Compound  Symmetry  Case  Method  Result  experiment
orthorhombic GeLi2S4Zn  Pmn21, orthorhombic  -  r2SCAN for the defects, against the other code's G0W0 band edges  p-type doping limit above G0W0's valence-band top 1.53 eV; n-type doping limit below G0W0's conduction-band bottom 1.10 eV  -
tetragonal CN2TaTi2  I4/mmm, tetragonal  compare: mixture  BEEF-vdW  formation energy in BEEF-vdW -1.246 eV per atom; spread of the formation energy over BEEF-vdW's ensemble 0.193 eV per atom; spread of the energy above the mixture of its competing phases 7 meV per atom; share of the ensemble in which it lies below the mixture of its competing phases 0.00 %  -
hexagonal Ga3N6Ti8  P-6m2, hexagonal  -  DFT (r2SCAN)  energy of formation -1.55 eV/atom  -
PdAuRe2N4  Pmma  -  DFT (r2SCAN)  density 13.32 g/cm³; energy above competing phases -6 meV/atom; cohesive energy 5.33 eV/atom; states at Fermi level 0.18 per eV per atom  -
orthorhombic BNaO5Te  Pna21, orthorhombic  -  DFT (r2SCAN)  shear modulus 87 GPa; Young's modulus 208 GPa  -
cubic Ba2GaNbO6  Fm-3m, cubic  -  evGW0  theoretical band gap 5.37 eV  -
orthorhombic STeW  Pnnm, orthorhombic  -  the study of doping limits (r2SCAN+rVV10, against HSE06's band edges)  p-type doping limit above the valence-band top -1.16 eV; n-type doping limit below the conduction-band bottom -1.02 eV  -
monoclinic Cs2Mo3O10  C2/c, monoclinic  -  DFT (r2SCAN)  volume 19.5 Å³/atom  -
olivine-type GeMg2S4  -  -  DFT (r2SCAN)  bulk modulus 58 GPa  -
triclinic Hf5Mg2O12  P-1, triclinic  -  hybrid DFT (HSE06)  theoretical least direct gap 6.33 eV  -
monoclinic CGaGeTi2  P21/m, monoclinic  -  DFT (r2SCAN)  shear modulus 91 GPa; Young's modulus 224 GPa  -
cubic Gd7Rh17  P-43m, cubic  -  DFT (r2SCAN)  theoretical band gap 0.00 eV  -
monoclinic ordered Cd0.125Zn0.875P2  Pc, monoclinic  -  r2SCAN+rVV10  volume 19.9 Å³/atom  -
monoclinic IrLiNi16O18  Cm, monoclinic  -  r2SCAN+U  largest atomic moment 1.66 μB; magnetisation 0.00 T; lead of parallel spins over the best other order -94 meV per magnetic atom  -
orthorhombic N4ScTi3  Cmmm, orthorhombic  -  DFT (r2SCAN)  density 5.14 g/cm³; energy above competing phases 11 meV/atom; cohesive energy 6.65 eV/atom; states at Fermi level 0.38 per eV per atom  -
trigonal ordered InSe0.25S0.75  P3m1, trigonal  -  r2SCAN+rVV10  energy of formation -0.68 eV/atom  -
orthorhombic F3O3TaTi  Pnma, orthorhombic  -  r2SCAN+rVV10  theoretical least direct gap 3.11 eV  -
hexagonal CaIr  P63/mmc, hexagonal  -  DFT (r2SCAN)  theoretical band gap 0.00 eV  -
rhombohedral CaI12PtSc6  R-3, rhombohedral  -  hybrid DFT (HSE06)  theoretical band gap 1.43 eV  -
monoclinic Cd16Mg8O32PdZn7 (001)  C2/m, monoclinic  -  DFT (r2SCAN)  surface energy 0.68 J/m2  -
orthorhombic Gd3NTe3 (001)  Pnma, orthorhombic  -  r2SCAN+rVV10  surface energy 0.46 J/m2  -
orthorhombic B4Mg5N8Na2  C222, orthorhombic  -  hybrid DFT (HSE06)  theoretical least direct gap 3.88 eV  -
orthorhombic NiO8OsSr4 (010)  Cmmm, orthorhombic  slab: large  RPBE  adsorption energy of H by RPBE -1.58 eV  -
rhombohedral Au3C4PtTa2Ti4  R-3m, rhombohedral  -  DFT (r2SCAN)  energy of formation -0.75 eV/atom  -
K2Na2GaVN4  P21/c  -  DFT (r2SCAN)  net moment 0.00 μB/atom  -
BeZnP4  P43  (110) surface  DFT (r2SCAN)  surface energy 0.94 J/m2  -
orthorhombic O5PbTi2 (001)  Pmmn, orthorhombic  -  DFT (r2SCAN)  surface energy 0.50 J/m2  -
monoclinic Ba28In24OSe19  Cm, monoclinic  -  r2SCAN+rVV10  net moment 0.00 μB/atom  -
NaBa4B3N6  Im-3m  -  DFT (r2SCAN)  volume 17.7 Å³/atom  volume = 17.72 Å³/atom (diffraction)
hexagonal BBiO3  P63, hexagonal  -  HSE06 with spin-orbit coupling  theoretical band gap 3.28 eV  -
pyrochlore O7Sc2Si2  -  -  DFT (r2SCAN)  density 4.28 g/cm³; energy above competing phases 68 meV/atom; cohesive energy 6.76 eV/atom  density = 4.28 g/cm³ (pyrochlore)
orthorhombic AlLi5O4  Pmmn, orthorhombic  -  DFT (r2SCAN)  net moment 0.00 μB/atom  -